First-principles data

La3BiFe4O12 (space group Pm) / r2SCAN+U / average volume per atom: 12 A^3/atom
Y₃Ge₅ (space group #43) / r2SCAN / average volume per atom: 22 A^3/atom
HfBBi (space group #194), treated as non-magnetic / r2SCAN+rVV10 / mass density: 11.86 g/cm^3 / cohesion energy: 5.79 eV atom⁻¹ / electronic density of states at the Fermi level N(EF): 0.303 per eV per atom
PrHCl2 (space group P63/mmc) / optB86b-vdW / mass density: 4.06 g/cm^3 / energy relative to the most stable decomposition products: -13 meV atom⁻¹
AgBaGdTe₃ (space group #63) / r2SCAN / theoretical minimum direct band gap: 1.42 eV
SiH₃F₃·H₂O (space group #4) / r2SCAN+D4 / theoretical minimum direct band gap: 7.46 eV
Sc₂Sn₃I₈Br₄ (space group #12) / r2SCAN+rVV10 / magnetic moment: 0.0 μB per atom
LiLuBeAs2 (space group P3m1) / r2SCAN / average volume per atom: 18 A^3/atom
SrCuN (space group #62) / HSE06 / theoretical band gap: 1.2 eV
Na3BiO4 (space group C2/m) / r2SCAN / shear modulus G: 48 GPa / E: 118 GPa
Ag₃Zr₂F₁₄ (space group #12) / PBE / average volume per atom: 16 A^3/atom
Rb₂NbF₆ (space group #164) / r2SCAN / mass density: 4.15 g/cm^3 / cohesion energy: 4.73 eV atom⁻¹
FeTiO₃ (space group #8) / r2SCAN+U / maximum magnetic moment on an individual atom: 3.45 μB / magnetisation μ0M: 0.44 T / lowest energy among non-FM spin configurations, referenced to FM: -14 meV per magnetic atom [observed: FeTiO3 (ilmenite, R-3): ordered moment 4 μB (for Fe)]
HPC-Bi₂O₃ / r2SCAN / formation energy: -1.2 eV atom⁻¹ [observed: Bi2O3 (P21/c): formation enthalpy -1.21 eV/atom]
BaFe₂S₃ (space group #63) / r2SCAN / mass density: 4.23 g/cm^3 / cohesion energy: 4.61 eV atom⁻¹
KPO2F2 (space group P-4) / r2SCAN / mass density: 2.55 g/cm^3 / energy relative to the most stable decomposition products: 57 meV atom⁻¹ / cohesion energy: 4.60 eV atom⁻¹
K₃SbO₃ (space group #160) / r2SCAN+rVV10 / average volume per atom: 20 A^3/atom [observed: K3SbO3 (P213): volume 20.81 Å³/atom (293 K, diffraction)]
AuGaO₂ (space group #88) / HSE06 / theoretical band gap: 0.8 eV
MnO(OH)·2H₂O (space group #4) / r2SCAN+rVV10 / average volume per atom: 7 A^3/atom
RbNaZnS2 (space group C2/c) / HSEsol / magnetic moment: 0.0 μB per atom
Tl4SnSe2S2 (space group P-1) / HSE06 / theoretical minimum direct band gap: 1.94 eV
CoScO₃ perovskite / PBE / theoretical minimum direct band gap: 0.60 eV
CrSeCl (space group #160) / r2SCAN / formation energy: -1.1 eV atom⁻¹
MgPd₃H (space group #221), element: H / r2SCAN / energy above hull after full H removal: 8 meV atom⁻¹